DFT results

Zn3Pd2Sc3Si (space group No. 189) by r2SCAN meta-GGA => volume per atom 17 Å3/atom
MgBa3C4N8 (space group No. 166) by DFT (PBEsol) (remark: doubtful: the cell and its end members may not have kept one structure) => MgCN2–BaCN2 mixing energy (R-3m endmembers as reference) 71.05 meV/atom
tetragonal scheelite VBiO4, -1% uniaxial deformation along [001] by DFT (PBEsol) => E(ε) − E(0) 0.487 meV/atom, σ (uniaxial, tension positive) -1.254 GPa
Zn2CuNb (space group No. 123) by DFT (PBEsol) => B_0 149 GPa
SnGa2ZnN4 (space group No. 82) by PET-OMAD-S (machine-learned potential) => polycrystalline shear modulus in the Voigt-Reuss-Hill approximation 80.94 GPa, Young's modulus E in the Hill approximation 207.9 GPa, single-crystal elastic constant C11 227.2 GPa, single-crystal elastic constant C12 130.6 GPa, single-crystal elastic constant C13 127.5 GPa, single-crystal elastic constant C33 221.0 GPa
WGe (space group No. 129) by DFT (PBEsol) => volume per atom 15 Å3/atom
Pd2PtMg (space group No. 123) by HSE06 hybrid DFT => density of electronic states g(E) within roughly 0.2 eV on either side of the Fermi level 0.628 states/eV per atom, average electron speed at the Fermi level 5.027 10⁵ m/s, polycrystalline shear modulus in the Voigt-Reuss-Hill approximation 50.11 GPa, Young's modulus E in the Hill approximation 135.7 GPa, single-crystal elastic constant C11 193.3 GPa, single-crystal elastic constant C12 127.6 GPa
SnTi2O6 (space group No. 162) by TASK (remark: doubtful) => directionally averaged hole effective mass (harmonic mean) 1.531 mₑ
Pt2TiS2Se4 (space group No. 156), (0001) biaxial strain, ε = -1% by HSE06+D3(BJ) => density of electronic states g(E) within roughly 0.2 eV on either side of the Fermi level 0.141 states/eV per atom, E(ε) − E(0) 2.335 meV/atom, average in-plane normal stress (+ tensile, − compressive) -1.971 GPa
AuAgW10 (space group No. 12) by r2SCAN meta-GGA => minimum optical phonon frequency ω_min at the Γ point (imaginary modes negative) 41.66 cm-1
AlCuNiNb (space group No. 216) by r2SCAN meta-GGA => single-crystal elastic constant C44 88.88 GPa, ν_VRH 0.358, longitudinal sound velocity v_l (polycrystalline) 5.898 km/s, S-wave velocity of the polycrystalline material 2.772 km/s, elastic Debye temperature θ_D 389.9 K
cubic ZrCaF6 (space group No. 225), (001) biaxial strain, ε = +0.8% by DFT (PBEsol) (remark: without LO-TO splitting) => highest-frequency Γ mode without LO–TO splitting 612 cm-1; vs lab value: unstrained ZrCaF6 (Fm-3m): highest zone-centre phonon = 637 cm⁻¹ (powder, 295 K, micro-Raman)